DFT results

bismuth(I) chloride (space group #12) by r²SCAN+D3(BJ) -> volumetric mass density 6.487 g/cm³, mean NN distance 2.830 Å, a 12.76 Å, b 4.165 Å, c 9.981 Å, conventional unit cell angle β 109.3 deg
Al1 Ga2 N4 Sc1 (space group #65) by GGA-PBEsol -> volumetric mass density 5.781 g/cm³, mean NN distance 2.080 Å, a 6.016 Å, b 8.463 Å, c 3.017 Å, ⟨d⟩ from the Ga site to its 6 NNs 2.127 Å
rutile molybdenum(IV) oxide by DFT-LDA -> volumetric mass density 6.669 g/cm³, mean NN distance 1.944 Å, a 4.879 Å, c 2.676 Å, ⟨d⟩ from the Mo site to its 6 NNs 1.991 Å; vs experimental value: a = 4.847, c = 2.814 Å (diffraction); MoO2 (P21/c): density 6.47 g/cm³ (given as specific gravity)
titanium orthosilicate (space group #150) by r2SCAN meta-GGA -> volumetric mass density 2.099 g/cm³, mean NN distance 1.694 Å, a 5.249 Å, c 9.280 Å, ⟨d⟩ from the Ti site to its 4 NNs 1.807 Å
As6 B1 Ga5 (space group #156) by r2SCAN meta-GGA -> volumetric mass density 5.260 g/cm³, mean NN distance 2.354 Å, a 3.917 Å, c 19.22 Å, ⟨d⟩ from the B site to its 4 NNs 2.279 Å
As1 Sb1 Te5 Ti2 (space group #156) by rev-vdW-DF2 -> volumetric mass density 6.446 g/cm³, mean NN distance 2.836 Å, a 3.872 Å, c 18.46 Å, ⟨d⟩ from the Ti site to its 6 NNs 2.792 Å
Ag1 Br8 Sb1 Sn2 (space group #99) by rev-vdW-DF2 -> volumetric mass density 3.764 g/cm³, mean NN distance 2.760 Å, a 5.613 Å, c 15.49 Å, average Ag-site bond length (first coordination sphere) 2.610 Å
dibarium silicide (space group #62) by GGA-PBEsol -> volumetric mass density 4.540 g/cm³, mean NN distance 3.289 Å, a 8.345 Å, b 5.300 Å, c 10.02 Å, average Ba-site bond length (first coordination sphere) 3.392 Å; vs experimental value: a = 8.43, b = 5.4, c = 9.88 Å (diffraction, on the paper's own axes)